* Au3 Ir2 Pt1 [P4mm, No. 99]: LDA density of states within about 0.4 eV of the Fermi energy 0.671 states/eV per atom
* HfTa3 [Cmmm], (010) surface, 4.7 Å film: PBEsol mean NN distance 2.736 Å, film thickness measured between the outermost atomic centers 2.423 Å, minimum distance between any two atoms 2.656 Å
* Te2GeO6 [P21/c]: PBEsol a-axis length 5.246 Å, cell length b 6.888 Å, c-axis lattice parameter 8.932 Å, lattice angle β of the conventional cell 124.4 °
* Co2 Fe3 Ni1 [P4/mmm, No. 123], neutral Fe vacancy defect (next to 8 Co and 6 Fe), periodic cell with 24 atoms: PBEsol density of states within about 0.4 eV of the Fermi energy 0.878 states/eV per atom, near-EF spin polarization -63.97 %, net spin magnetisation per cell 46.7 μB, highest spin magnetic moment among all atomic sites 2.749 μB
* In3NPSb [P3m1], (11-20) surface, 4.0 Å film: WC ionization potential 5.01 eV
* Co1 Cu1 Ga3 (11-20) [P3m1, No. 156], film 6.2 angstroms in thickness: PBE density of states within about 0.2 eV of the Fermi energy 0.531 states/eV per atom
* CsGaS2-mC16 [C2/c], neutral Ga vacancy, 32-atom cell: PBEsol (remark: doubtful) net spin magnetisation per cell 0.988 μB
* fcc nickel: EAM (force field) atomic volume 10.9 Å³/atom; vs lab value: volume = 10.94 Å³/atom (diffraction)
* Pt2Ni2GeSi3 [Pm], Pd substituting for Pt (site 1 of 2), 25% Pd: r2SCAN+rVV10 density of states within about 0.4 eV of the Fermi energy 0.242 states/eV per atom
* Ru2 V1 Y1 (110) [P4/mmm, No. 123], film 6.5 angstroms in thickness: PBEsol computed electronic band gap 0.00 eV
* TaGe2Sb [R3m], (11-20) surface, 5.5 Å film: PW91 (remark: doubtful: it includes the strain energy of another functional's geometry) γ_surf 0.62 J/m^2
* tetragonal stannous fluoride, In-for-Sn substitution, 25% In doping: PBEsol computed widest band gap in the vicinity of the Fermi level 1.544 eV, computed ε(lowest unoccupied) − ε(highest occupied) 0.288 eV
* Bi1 Na3 O4 [I-42m, No. 121]: MACE-MPA-0 (machine-learned potential) atomic volume 17.8 Å³/atom; vs lab value: Bi1 Na3 O4 (P2/c): volume = 13.08 Å³/atom (diffraction)
* copper [Fm-3m, No. 225]: r²SCAN density of states within about 0.4 eV of the Fermi energy 0.271 states/eV per atom
* Ir1 Na8 O8 Pt1 [P4/m, No. 83]: PBEsol (remark: doubtful: a missing or small moment may come from starting with too little spin, or none) average distance d_avg from Ir to the 4 nearest atoms 1.893 Å, average distance d_avg from Pt to the 4 nearest atoms 1.962 Å
* face-centered cubic palladium, substitutional Ag impurity, site fraction 1/27: RPBE (remark: doubtful: it includes the strain energy of another functional's geometry) substitutional energy -0.10 eV
* Ga1 Ni2 Zn1, (110)-oriented film, roughly 8 Å in thickness, outermost Ga sites occupied by Si: PBEsol mean NN distance 2.413 Å, thickness t measured between outermost atomic centres 6.170 Å, nearest-neighbor distance between a substituted site and the rest of the film 2.395 Å
* C1 Si3 [P-4m2, No. 115]: PET-MAD-S 1.6 (machine-learned potential) (remark: doubtful: the cell and its end members may not have kept one structure) alloy formation energy referenced to the Fd-3m phases of carbon and silicon 226.1 meV per atom
* KSn2SiP3 [Pmc21]: PBE average distance d_avg from Si to the 3 nearest atoms 2.407 Å
* Ba1 Pb1 S2 (11-20) [R-3m, No. 166], film 4.3 angstroms in thickness: HSE06@PBE computed electronic band gap 3.22 eV
* O8 Ti1 Zr3 [I-42m, No. 121], neutral O vacancy defect (4-fold site), 24-atom host supercell, chemical potentials taken from the elemental phases: SevenNet-l3i5 (machine-learned potential) defect formation enthalpy ΔHf 5.54 eV
* Hf2 N5 Zr3 [C2/m, No. 12]: PBEsol (remark: doubtful: it includes the strain energy of another functional's geometry) enthalpy of formation -1.93 eV/atom
* Hf2CH (10-10) [R-3m, No. 166], film 3.8 angstroms in thickness: PBEsol film thickness measured between the outermost atomic centers 3.602 Å, minimum distance between any two atoms 1.925 Å
* Mo1 S4 Ti1 [P-6m2, No. 187], Sc-for-Mo substitution, site fraction 1/4: rev-vdW-DF2 density of states within about 0.4 eV of the Fermi energy 0.526 states/eV per atom